DFT results

compound	symmetry	system	measured	functional	remark	mean atomic volume [Å^3/atom]
Sr2Pt3ZnSb4	P-4m2	-	-	r²SCAN+SOC	-	23.5
MgAl2O4 spinel	Fd-3m	+1.5% uniaxial strain along [111]	unstrained MgAl2O4 (Fd-3m): volume = 9.45 Å³/atom (diffraction)	HSE06	-	9.5
BaTi2O5	Pnma	-	BaTi2O5 (C2): volume = 12.70 Å³/atom (293 K, diffraction)	r2SCAN	-	13.8
Pb4Cd2Se5Te	P-3m1	-	-	r²SCAN+SOC	-	28.0
Ni2AuBi	F-43m	-	-	r2SCAN	-	16.5
T′-type La326	-	-	volume = 13.83 Å³/atom (298 K, diffraction)	r2SCAN	-	13.7
V₆Ni₃Pt	Amm2, orthorhombic	under 8 GPa pressure	-	r2SCAN	-	12.1
Na2GaI3	C2/c	-	-	PBEsol	-	33.1
sederholmite (nickel selenide)	-	-	volume = 15.55 Å³/atom (diffraction)	PET-OMat-S (machine-learned potential)	-	15.4
Mn₂FeCo	Amm2, orthorhombic	-	-	MEAM (force field)	-	11.9
Sc₆SnTe₄S	C2/m, monoclinic	-	-	PET-MAD-S 1.6 (machine-learned potential)	-	24.2
Hg₂GeTe₄	I-42m, tetragonal	-	-	PET-OMAD-S (machine-learned potential)	-	33.6
CsIF2	P63/mmc	-	-	BLYP	-	35.7
Rb₅CuAs₂	R-3m, rhombohedral	-	-	r2SCAN	-	34.7
Ag₂CdGeTe₄	I-42m, tetragonal	-	-	PBEsol	-	31.2
Mn3Ge	Pm-3m	spins up-up-down	-	PBEsol	-	12.0
Ti₄AuAsC₂	P-6m2, hexagonal	-	-	PBEsol	-	13.2
wurtzite zinc telluride	P6₃mc, hexagonal	-	volume = 27.59 Å³/atom (diffraction)	PET-MAD-S 1.6 (machine-learned potential)	-	28.5
Ag₂CdSiSe₄	I-42m, tetragonal	-	-	WC	-	25.0
ScPt₅Pb₂	I4/mmm, tetragonal	-	-	PBEsol	-	19.9
rock-salt erbium phosphide	-	(110) plane strained biaxially by +1.2%	-	r2SCAN	not the ground state	22.6
C2H2BClF3N	P-1	at 1 GPa	C2H2BClF3N (P-1) at ambient pressure: volume = 12.98 Å³/atom (173 K, diffraction)	r²SCAN+D3(BJ)	-	11.4
Ba₂PtIrSb₂	P-6m2, hexagonal	-	-	WC	-	28.7
Ti₅Te₄	I4/m, tetragonal	under 1.5 GPa pressure	Ti5Te4 (I4/m) at ambient pressure: volume = 21.65 Å³/atom (diffraction)	PBEsol	-	20.2
PtRh₄	I4/m, tetragonal	-	-	HSE06	-	13.8
MnCu₃Zn₄	P4/mmm, tetragonal	-	-	PBEsol	-	12.4
NbReSe₂Te₂	P-6m2, hexagonal	-	-	rev-vdW-DF2	-	23.5
Sc₂AuAl₄Ge₂	I4/mmm, tetragonal	-	-	PET-OMat-S (machine-learned potential)	-	18.6
MgPbSnTe₃	P3m1, trigonal	-3% axial strain in the [0001] direction	-	r2SCAN	-	30.9
MgCo2	Fd-3m	-	-	r2SCAN	-	13.2
Nb₃Ru	Pm-3n, cubic	-	-	r2SCAN	-	17.0
CoNi₂Ga	P4/mmm, tetragonal	(001) plane strained biaxially by -3%	-	HSE06	-	11.5